First-principles data

## (100) TaWMoSi6 surface (Fmm2, orthorhombic), thickness t = 6.8 Å
r2SCAN results
density of states within about 0.2 eV of the Fermi level: 0.730 states/eV per atom

## HfSSe, neutral Hf vacancy in a sheet, 36-atom cell
LDA results
ionization potential: 6.35 eV

## (010) TaGeSi surface (Fdd2, orthorhombic), thickness t = 4.4 Å
LDA results
work function: 4.46 eV

## (111) fcc nickel surface, thickness t = 13.8 Å
LDA results
work function: 5.50 eV
measured: work function 5.4 eV (single crystal, (111) face, photoemission)

## AlGaN2 (Cm, monoclinic), neutral H at an interstitial site, -1% biaxial (11-20) strain, 32-atom supercell, elemental reference states
r²SCAN+D4 results
remark: doubtful: it includes the strain energy of another functional's geometry
formation energy: 3.54 eV

## (100) TiVO4 surface (P-421m, tetragonal), thickness t = 6.8 Å
PBEsol results
remark: doubtful
density of states within about 0.2 eV of the Fermi level: 0.300 states/eV per atom
spin polarisation near the Fermi level: 72.12 %
largest spin moment on one atom: 1.452 μB

## Ag2AlGaSe4 (I-4, tetragonal)
r2SCAN results
calculated band gap: 1.27 eV

## (10-10) LiTlGe surface (P63mc, hexagonal), thickness t = 7.8 Å
PBEsol results
work function: 3.40 eV

## YInN2 (Cmmm, orthorhombic)
r2SCAN results
lattice constant a: 6.749 Å
lattice constant b: 13.42 Å
lattice constant c: 4.839 Å

## L12 Fe3Ga
PBE results
density of states within about 0.2 eV of the Fermi level: 0.508 states/eV per atom
mean Fermi velocity: 2.775 10⁵ m/s
spin polarisation near the Fermi level: -11.32 %
largest spin moment on one atom: 2.324 μB
measured: Fe3Ga (Fm-3m): ordered moment 1.7 μB (for Fe)

## TaNbVN3 (R3, rhombohedral), Mo-on-Ta substitution, 1 of 4 replaced
r2SCAN results
lattice constant a: 4.994 Å
lattice constant c: 8.394 Å
mean distance from the doped site to its 6 nearest neighbours: 2.168 Å
change in volume per atom: -0.737 %

## MgCdZn2S4 (R3m, rhombohedral), In-on-Zn substitution (site 2 of 2), 1 of 8 replaced
PBE+D3(BJ) results
remark: doubtful: it includes the strain energy of another functional's geometry
substitution energy: 1.48 eV